First-principles data

Crystal & Symmetry & Case & Method & Result & measured \\
\hline
TiIr₂Al & I4/mmm, tetragonal & - & r2SCAN & a 4.109 angstrom; unit-cell parameter c 6.745 angstrom; volumetric mass density 13.39 g/cm3; mean NN distance 2.658 angstrom & - \\
In₂Ga₂PAs₃ & P3m1, trigonal & - & r2SCAN & a 4.110 angstrom; unit-cell parameter c 13.63 angstrom; volumetric mass density 5.203 g/cm3; mean NN distance 2.492 angstrom & - \\
SrMg₂Ti₂O₇ & Imm2, orthorhombic & P = 4 GPa & r2SCAN & a 3.941 angstrom; b-axis length 16.39 angstrom; unit-cell parameter c 4.009 angstrom; volumetric mass density 4.410 g/cm3; mean NN distance 1.978 angstrom; minimum distance from Mg to its nearest neighbors 1.988 angstrom & - \\
PtTe & R3̄m, rhombohedral & uniaxial strain ∥ [11̄00]: +1.2% & r²SCAN+D3(BJ) & a 3.986 angstrom; unit-cell parameter c 20.12 angstrom; volumetric mass density 11.72 g/cm3; mean NN distance 2.600 angstrom; minimum distance from Pt to its nearest neighbors 2.600 angstrom; maximum distance from Pt to its first-shell neighbors 2.730 angstrom & unstrained PtTe (R-3m): a = 3.953, c = 19.794 Å (single crystal, 200 K, single-crystal X-ray diffraction) \\
PtPdAg₄ & Pmmm, orthorhombic & - & r2SCAN & a 2.833 angstrom; b-axis length 4.079 angstrom; unit-cell parameter c 8.524 angstrom; volumetric mass density 12.36 g/cm3; mean NN distance 2.820 angstrom & - \\
HP3-silicon disulfide & - & - & r2SCAN & a 5.544 angstrom; unit-cell parameter c 8.695 angstrom; volumetric mass density 2.292 g/cm3; mean NN distance 2.136 angstrom; minimum distance from S to its nearest neighbors 2.136 angstrom; maximum distance from S to its first-shell neighbors 2.136 angstrom & a = 5.42, c = 8.718 Å (X-ray diffraction); SiS2 (Ibam): density 2020 kg/m³ (298 K) \\
Na2TaBiO6 & R3 & +0.8% biaxial strain in the (0001) plane & r2SCAN & a 5.616 angstrom; unit-cell parameter c 13.71 angstrom; volumetric mass density 7.073 g/cm3; mean NN distance 2.066 angstrom; minimum distance from Bi to its nearest neighbors 2.091 angstrom; maximum distance from Bi to its first-shell neighbors 2.092 angstrom & - \\
orthorhombic lanthanum yttrium oxide & - & under biaxial strain of -2.4% in the (001) plane & r2SCAN & a 5.943 angstrom; b-axis length 8.322 angstrom; unit-cell parameter c 6.007 angstrom; volumetric mass density 6.167 g/cm3; mean NN distance 2.260 angstrom; minimum distance from Y to its nearest neighbors 2.235 angstrom & LaYO3 (orthorhombic perovskite, Pnma): a = 5.89, b = 6.086, c = 8.511 Å (Pbnm setting, on the paper's own axes) \\
Sn₂GeSi & I2₁2₁2₁, orthorhombic & - & r2SCAN & a 6.057 angstrom; b-axis length 6.063 angstrom; unit-cell parameter c 12.09 angstrom; volumetric mass density 5.059 g/cm3; mean NN distance 2.542 angstrom; average distance from Sn to its 4 nearest neighbors 2.714 angstrom & - \\
RbLi₂SbBr₆ & R3̄, rhombohedral & under biaxial strain of +0.8% in the (0001) plane & HSE06 & a 7.018 angstrom; unit-cell parameter c 24.84 angstrom; volumetric mass density 3.295 g/cm3; mean NN distance 2.814 angstrom; minimum distance from Li to its nearest neighbors 2.729 angstrom; maximum distance from Li to its first-shell neighbors 2.852 angstrom & - \\
InGa3AlN5 & R3m & +1.6% biaxial strain in the (0001) plane & HSE06 & a 3.278 angstrom; unit-cell parameter c 39.52 angstrom; volumetric mass density 5.704 g/cm3; mean NN distance 1.948 angstrom; minimum distance from Ga to its nearest neighbors 1.923 angstrom; maximum distance from Ga to its first-shell neighbors 1.994 angstrom & - \\
Ti2Ag & I4/mmm & - & r2SCAN & a 2.942 angstrom; unit-cell parameter c 11.84 angstrom; volumetric mass density 6.598 g/cm3; mean NN distance 2.830 angstrom; minimum distance from Ti to its nearest neighbors 2.791 angstrom; maximum distance from Ti to its first-shell neighbors 2.942 angstrom & a = 2.95 Å (MoSi2 type (C11b)) \\
ScIn₂AlN₄ & Cmmm, orthorhombic & - & r2SCAN & a 6.354 angstrom; b-axis length 8.966 angstrom; unit-cell parameter c 3.191 angstrom; volumetric mass density 6.532 g/cm3; mean NN distance 2.188 angstrom; minimum distance from N to its nearest neighbors 2.102 angstrom & - \\
CsBiSe₂ & R3m, rhombohedral & - & r2SCAN & a 4.328 angstrom; unit-cell parameter c 25.38 angstrom; volumetric mass density 6.046 g/cm3; mean NN distance 3.132 angstrom; average distance from Se to its 3 nearest neighbors 2.983 angstrom & - \\
Fe2Co3Ge & P-3m1 & - & r2SCAN & a 4.029 angstrom; unit-cell parameter c 4.953 angstrom; volumetric mass density 8.613 g/cm3; mean NN distance 2.461 angstrom & - \\
Mg₂Cd₃Se₅ & I4̄m2, tetragonal & under biaxial strain of -0.5% in the (001) plane & r2SCAN & a 4.271 angstrom; unit-cell parameter c 30.38 angstrom; volumetric mass density 4.679 g/cm3; mean NN distance 2.605 angstrom; minimum distance from Cd to its nearest neighbors 2.648 angstrom; maximum distance from Cd to its first-shell neighbors 2.653 angstrom & - \\
HgAt₂ & Cmc2₁, orthorhombic & - & r²SCAN+D3(BJ) & a 4.726 angstrom; b-axis length 7.694 angstrom; unit-cell parameter c 14.03 angstrom; volumetric mass density 8.079 g/cm3; mean NN distance 2.752 angstrom; average At nearest-neighbor distance 2.752 angstrom & - \\
NiAs-type aluminum arsenide & - & - & PBEsol & a 3.737 angstrom; unit-cell parameter c 5.974 angstrom; volumetric mass density 4.684 g/cm3; mean NN distance 2.624 angstrom & AlAs (F-43m): density 3.7 g/cm³ \\
In₃GaPAs₃ & R3m, rhombohedral & - & PBEsol & a 4.191 angstrom; unit-cell parameter c 41.27 angstrom; volumetric mass density 5.314 g/cm3; mean NN distance 2.545 angstrom & - \\
CsPH₂ & Imm2, orthorhombic & - & HSE06 & a 4.769 angstrom; b-axis length 5.949 angstrom; unit-cell parameter c 7.698 angstrom; volumetric mass density 2.523 g/cm3; mean NN distance 1.868 angstrom & - \\
Ag₂CdSnS₂Se₂ & C2, monoclinic & - & r2SCAN & a 13.50 angstrom; b-axis length 5.852 angstrom; unit-cell parameter c 5.874 angstrom; volumetric mass density 5.301 g/cm3; mean NN distance 2.503 angstrom; conventional-cell β 115.4 ° & - \\
β1-trinickel silicide & - & - & r2SCAN & a 3.465 angstrom; volumetric mass density 8.153 g/cm3; mean NN distance 2.450 angstrom; minimum distance from Si to its nearest neighbors 2.450 angstrom; maximum distance from Si to its first-shell neighbors 2.450 angstrom & a = 3.504 Å, density 7.87 g/cm³ (cubic, calculated from X-ray lattice constants) \\
BeZnS₂ & R3m, rhombohedral & under biaxial strain of +1.6% in the (0001) plane & r2SCAN & a 3.688 angstrom; unit-cell parameter c 17.73 angstrom; volumetric mass density 3.304 g/cm3; mean NN distance 2.174 angstrom; minimum distance from Zn to its nearest neighbors 2.298 angstrom; maximum distance from Zn to its first-shell neighbors 2.321 angstrom & - \\
Sr₂Bi₂O₇ & Imma, orthorhombic & under biaxial strain of +0.5% in the (010) plane & HSE06 & a 7.813 angstrom; b-axis length 10.73 angstrom; unit-cell parameter c 7.910 angstrom; volumetric mass density 7.060 g/cm3; mean NN distance 2.143 angstrom; minimum distance from Sr to its nearest neighbors 2.409 angstrom & - \\